Calculated properties

tetragonal CuTaF6 (No. 87)
functional: HSE
computed least direct gap: 2.87 eV
computed band gap with spin-orbit coupling: 2.70 eV
computed least direct gap with spin-orbit coupling: 2.70 eV

cubic Cs2LiSbBr6 (No. 225)
functional: HSE
computed least direct gap: 3.47 eV
computed band gap with spin-orbit coupling: 2.91 eV
computed least direct gap with spin-orbit coupling: 3.37 eV

trigonal Bi2TeSCl2 (No. 156)
functional: HSE
computed least direct gap: 1.66 eV
computed band gap with spin-orbit coupling: 0.60 eV
computed least direct gap with spin-orbit coupling: 0.60 eV

orthorhombic SiTe3 (No. 62)
functional: HSE
computed least direct gap: 0.77 eV
computed band gap with spin-orbit coupling: 0.39 eV
computed least direct gap with spin-orbit coupling: 0.81 eV

perovskite BaZrS3 (Pnma)
functional: GW (G0W0@r2SCAN)
computed least direct gap: 2.07 eV
quasiparticle weight at valence top: 0.75
quasiparticle weight at conduction bottom: 0.76
computed band gap with spin-orbit coupling: 2.02 eV
computed least direct gap with spin-orbit coupling: 2.02 eV
measured: band gap = 1.96 eV (orthorhombic perovskite, single crystal, 80 K, photoluminescence), band gap = 1.92 eV (single crystal, 295 K, band-to-band photoluminescence)

monoclinic C6H15N3O9 (No. 4)
functional: HSE
computed least direct gap: 5.31 eV
computed band gap with spin-orbit coupling: 5.31 eV

monoclinic CoInTaSe3 (No. 11)
functional: HSE
computed least direct gap: 0.79 eV

monoclinic KCoTiS3 (No. 11)
functional: HSE
computed least direct gap: 1.00 eV

orthorhombic Li8Sb2Po (No. 71)
functional: HSE
computed least direct gap: 1.42 eV
computed band gap with spin-orbit coupling: 1.12 eV
computed least direct gap with spin-orbit coupling: 1.41 eV

Tl2CuRhBr6 (Fm-3m)
functional: HSE
computed least direct gap: 1.40 eV
computed band gap with spin-orbit coupling: 0.96 eV
computed least direct gap with spin-orbit coupling: 1.29 eV

trigonal CaBePH (No. 156)
functional: HSE
computed least direct gap: 3.06 eV
computed band gap with spin-orbit coupling: 1.81 eV

orthorhombic RbNa2GaO3 (No. 63)
functional: HSE
computed least direct gap: 4.31 eV
computed band gap with spin-orbit coupling: 4.31 eV

monoclinic Tl2CeScSe4 (No. 10)
functional: HSE
computed least direct gap: 1.61 eV

CsRbCdF4 (I4mm)
functional: HSE
computed least direct gap: 6.98 eV
computed band gap with spin-orbit coupling: 6.00 eV

tetragonal Cs2HgCl2F2 (No. 139)
functional: HSE
computed least direct gap: 4.76 eV
computed band gap with spin-orbit coupling: 3.65 eV
computed least direct gap with spin-orbit coupling: 4.67 eV

Ba4CeMn3O12 (R-3m)
functional: HSE
computed least direct gap: 3.81 eV

orthorhombic Mo2O3(PO4)2 (No. 62)
functional: HSE
computed least direct gap: 3.18 eV
computed band gap with spin-orbit coupling: 3.08 eV

rhombohedral BaGa2Br6 (No. 146)
functional: HSE
computed least direct gap: 4.21 eV
computed band gap with spin-orbit coupling: 4.18 eV

HoPSe2S2 (P-1)
functional: HSE
remark: 4f levels left out
computed least direct gap: 2.71 eV

RbReO2F4 (P-421m)
functional: HSE
computed least direct gap: 5.11 eV
computed band gap with spin-orbit coupling: 4.97 eV
computed least direct gap with spin-orbit coupling: 4.97 eV

Cs2RbK3F6 (C2/m)
functional: HSE
computed least direct gap: 7.76 eV
computed band gap with spin-orbit coupling: 7.68 eV

Rb2Mg3Cl8 (C2/m)
functional: HSE
computed least direct gap: 6.32 eV
computed band gap with spin-orbit coupling: 6.24 eV

LaBiO4 (C2/c)
functional: GW (G0W0@r2SCAN)
computed least direct gap: 2.71 eV
quasiparticle weight at valence top: 0.72
quasiparticle weight at conduction bottom: 0.78
computed band gap with spin-orbit coupling: 2.66 eV
computed least direct gap with spin-orbit coupling: 2.74 eV

monoclinic K2HoYSe4 (No. 10)
functional: HSE
remark: 4f levels left out
computed least direct gap: 2.74 eV